1. Pd2LaAs2 (space group #123): r²SCAN V/N 19.9 Å3/atom
2. CuLa (space group #221): r²SCAN V/N 24.3 Å3/atom
3. OsV3Zr2 (space group #194): r²SCAN V/N 16.5 Å3/atom
4. GaNaTe2 (space group #140): r²SCAN V/N 29.1 Å3/atom
5. MgPdPtCu (space group P4/nmm): r²SCAN V/N 14.2 Å3/atom
6. Pb2Ba3O7 (space group #63): r²SCAN V/N 16.9 Å3/atom
7. CuSe2O5 (space group #15): r²SCAN+rVV10 V/N 15.0 Å3/atom [measured: volume 13.97 Å³/atom (292 K, diffraction)]
8. InSc2KS4 (space group #10): r²SCAN+rVV10 V/N 22.5 Å3/atom
9. NiB2S2 (space group P-6m2), no spin: GGA-PBE V/N 12.0 Å3/atom
10. VTlO2F2 (space group #11): r²SCAN+rVV10 V/N 15.3 Å3/atom
11. Mn3Na2Cl8 (space group #166): r²SCAN V/N 24.0 Å3/atom [measured: volume 24.19 Å³/atom (diffraction)]
12. Ra3BaGe2 (space group P21/m): r²SCAN+rVV10 V/N 41.0 Å3/atom
13. Ni7Ca3Ge2 (space group #166): r²SCAN V/N 15.1 Å3/atom
14. RhCoMnAs (space group #216): r²SCAN V/N 13.2 Å3/atom
15. SrPdBi (space group Pnma): r²SCAN V/N 26.5 Å3/atom
16. TiPdBa2O6 (space group #225): r²SCAN V/N 12.8 Å3/atom
17. LaBiMn2O6 (space group R3): GGA-PBE V/N 12.3 Å3/atom
18. Pd2NiLi (space group #10): r²SCAN V/N 13.3 Å3/atom
19. Ti2C (space group R-3m): r²SCAN V/N 13.2 Å3/atom
20. IrCo3Fe4 (space group #229): r²SCAN V/N 12.2 Å3/atom
21. TcAl4ZnS8 (space group #31): r²SCAN+rVV10 V/N 17.7 Å3/atom
22. Cu2Rb3Cl7 (space group #68): r²SCAN+rVV10 V/N 25.8 Å3/atom [measured: volume 26.95 Å³/atom (diffraction)]
23. Ni5Cu4Be3 (space group P4/mmm): r²SCAN V/N 9.9 Å3/atom
24. La3LiSiS7 (space group #173): HSE V/N 22.3 Å3/atom
25. VCrF4 (space group #12): r²SCAN+rVV10 V/N 12.5 Å3/atom
26. Bi2InO4Cl (space group P4/mmm): r²SCAN V/N 16.2 Å3/atom
27. OsRb2O4 (space group #189): r²SCAN V/N 17.8 Å3/atom
28. Lu2Hf5O13 (space group P-1): r²SCANh V/N 11.7 Å3/atom
29. LiMn2RhN (space group P4/mmm): r²SCAN V/N 11.5 Å3/atom
30. BiReO7Te (space group #4): r²SCAN V/N 16.8 Å3/atom
31. CsGeBi (space group P63mc): r²SCAN+rVV10 V/N 37.8 Å3/atom
32. In3Ni2 (space group #164): r²SCAN V/N 17.6 Å3/atom [measured: volume 17.65 Å³/atom (diffraction)]